At the r2SCAN level, RbFeCr2O8 in C2/m shows a heat of formation of -1.89 eV/atom. According to HSE06, cubic Cs₄AgCl₃ in Pm-3m has a calculated Eg^dir of 2.12 eV. At the r²SCAN+U level, LiFeO2 in P4/mbm shows a magnetization M of 0.00 Bohr magnetons per atom. At the r2SCAN level, hexagonal ScFe₃C₂ in P6/mmm shows a heat of formation of 0.03 eV/atom. At the r²SCAN+rVV10 level, monoclinic MoO₃ in Pm shows a calculated electronic band gap of 0.00 eV. In experiments on MoO3 (orthorhombic layered, Pnma), the band gap is 3.0 eV. At the r2SCAN level, orthorhombic TaReSi in Ima2 shows a theoretical density of 14.71 g/cm3, a cohesive energy of 7.27 eV/atom and a density of states at the Fermi level of 0.265 per eV per atom. According to diffusion Monte Carlo on cohesion (with LDA's fixed nodes, against r²SCAN), α-BeO has a DMC correction to the cohesive energy of -0.18 eV/atom. According to r2SCAN, triclinic FeVMoO₇ in P-1 has a theoretical density of 3.66 g/cm3 and a cohesive energy of 5.61 eV/atom. At the HSE06 level, hexagonal KYS₂ in P6₃mc shows a calculated electronic band gap of 3.43 eV. In experiments on KYS2 (R-3m), the band gap is 4.01 eV (doped, band edge in photoluminescence excitation). According to r²SCAN with spin-orbit coupling, trigonal BiTeBr in P3m1 has an αR (CBM, r2SCAN) of 2.21 eV Å, a single-axis share of the spin texture at the conduction band minimum in r²SCAN of 50 %, a r2SCAN overall share of conduction-band-edge spins along a single axis of 50 % and a valley splitting energy at the top of the valence band with the r2SCAN meta-GGA of 0.000 meV. At the r2SCAN level, triclinic Li₄OsO₅ in P-1 shows a magnetization M of 0.00 Bohr magnetons per atom. According to r²SCAN+U, tetragonal Sr₂NiReO₆ in I4/m (remark: the magnetic order is undecided) has a largest atomic magnetic moment of 1.73 μ_B, a magnetic polarization J of 0.29 T, a magnitude of the spin polarization at the Fermi level of 100 % and an energy advantage of parallel spin alignment over the best alternative arrangement of 1 meV per magnetic atom. At the r2SCAN level, rhombohedral TlCrS₂ in R-3m (remark: the magnetic order is undecided) shows a largest atomic magnetic moment of 2.83 μ_B, a magnetic polarization J of 0.42 T and an energy advantage of parallel spin alignment over the best alternative arrangement of 2 meV per magnetic atom. When TlCrS2 (phase not stated) is measured, the saturation moment per atom is 0.497 μB (powder, 3 K). According to r2SCAN, Mg4AlSbTe4 in R3m has a heat of formation of -0.87 eV/atom. At the r2SCAN level, Ce2C3 in I-43d shows a mean atomic volume of 14.8 Å³ per atom. According to r²SCAN+U, BeMnO3 in Fddd has a largest atomic magnetic moment of 2.52 μ_B, a magnetic polarization J of 0.00 T and an energy advantage of parallel spin alignment over the best alternative arrangement of -18 meV per magnetic atom.